Computed values

| Crystal | Space group | Case | Functional | Remark | Result | measured |
|---|---|---|---|---|---|---|
| F4FeMg | C2/c | - | DFT-HSE06 | - | theoretical band gap 3.99 eV | - |
| Cu2Ta3NbSb6 | Fmm2 | - | DFT-r2SCAN | - | density of states within about 0.4 eV of the Fermi level 0.509 states/eV per atom; energy of mixing from CuNb2Sb3 and CuTa2Sb3 in the P-4m2 structure -0.937 meV/atom | - |
| O6Ru2Sr | P-31m | Ir substituting for Ru, 1 in every 6 substituted | M08-HX | doubtful: the cells may be in different spin or electronic states, so their differences needn't come from the stated change | theoretical widest gap near the Fermi level 2.464 eV | undoped O6Ru2Sr (P-31m): band gap 0.4 eV (single crystal, 10 K, Ru L3 RIXS) |
| (110) AuS4V2 surface | Imm2 | 15.3 Å thick film | DFT-HSE06 | doubtful: it includes the strain energy of another functional's geometry | surface energy 0.76 J/m2 | - |
| CsF6HgSc | P312 | neutral F interstitial, 27-site supercell | DD-r²SCANH | - | theoretical widest gap near the Fermi level 4.834 eV; theoretical gap between filled and empty levels 4.039 eV; net spin moment of the cell 1 μB; largest spin moment on one atom 0.621 μB | - |
| (10-10) LiS2Sn surface | R-3m | 4.3 Å thick film | TASK | doubtful: a label or description may not fit the structure that was computed | ionization energy 5.84 eV | - |
| MgPdZr | P31m | neutral antisite Mg on the Pd sublattice (6-fold site), supercell size: 27 atoms, reference: pure elements | DFT-HSE06 | doubtful: it includes the strain energy of another functional's geometry | formation energy 2.68 eV | - |
| SnCdSSe | Pmmn | - | DFT-PBEsol | - | volume 23.1 Å³/atom | - |